When AgLiCs2Br4 in #115 is calculated with DFT (r2SCAN), the volume is 33.8 Å³ per atom.

We ran r2SCAN+rVV10 on RePTe in Pmn21 and found that its volume is 18.6 Å³ per atom.

We ran DFT (r2SCAN) on NbZr3C2N2 in #166 and found that its volume is 12.1 Å³ per atom.

When BeAg2SiO4 in #21 is calculated with DFT (r2SCAN), the volume is 11.8 Å³ per atom.

When Hf4Nb3Pt in Im-3m is calculated with DFT (r2SCAN), the volume is 19.2 Å³ per atom.

When BaCa2Bi2 in P-3m1 is calculated with r2SCAN+rVV10, the volume is 40.1 Å³ per atom.

When rock-salt PbTe in Fm-3m is calculated with r2SCAN+rVV10, the volume is 34.3 Å³ per atom. Measurements on it find a volume of 33.61 Å³/atom (298 K, diffraction).

When Ca2TlN in R-3m is calculated with DFT (LDA), the volume is 21.4 Å³ per atom.

We ran r2SCAN+rVV10 on GeP2 in I-42m and found that its volume is 22.3 Å³ per atom.

We ran DFT (r2SCAN) on Ti3N2H in #12 and found that its volume is 9.4 Å³ per atom.

When Ru3LaSi2 in #191 is calculated with DFT (r2SCAN), the volume is 16.7 Å³ per atom. In the lab, Ru3LaSi2 (P63/m) shows a volume of 16.55 Å³/atom (diffraction).

We ran DFT (r2SCAN) on SrLiH2F in #164 and found that its volume is 11.0 Å³ per atom.

When GaCu4Ca in #187 is calculated with DFT (r2SCAN), the volume is 15.3 Å³ per atom.

When PbCs4Se3 in #8 is calculated with DFT (PBE), the volume is 49.4 Å³ per atom.

We ran r2SCAN+rVV10 on SnCdSrSe4 in #40 and found that its volume is 29.1 Å³ per atom.

We ran DFT (r2SCAN) on ZnAu2Cu in #225 and found that its volume is 15.0 Å³ per atom.

When Cs2Pb2ClF5 in Imm2 is calculated with r2SCAN+rVV10, the volume is 23.9 Å³ per atom.

We ran r2SCAN+rVV10 on sodium hexachlorozirconate (Na2ZrCl6) in #19 and found that its volume is 25.7 Å³ per atom.

We ran DFT (PBEsol) on Be2PtRu in #225 and found that its volume is 10.8 Å³ per atom.

When β-stannous fluoride is calculated with r2SCAN+rVV10, the volume is 17.0 Å³ per atom. Experiment gives it a volume of 18.11 Å³/atom (diffraction).

When GaCaF5 in #15 is calculated with DFT (r2SCAN), the volume is 14.0 Å³ per atom.

When TiLi5B4 in #166 is calculated with DFT (r2SCAN), the volume is 13.4 Å³ per atom.

When TlRhNbLi in #216 is calculated with DFT (r2SCAN), the volume is 16.1 Å³ per atom.

When Co2SrP2 in #139 is calculated with DFT (LDA), the volume is 15.4 Å³ per atom. Measurements on it find a volume of 16.71 Å³/atom (diffraction).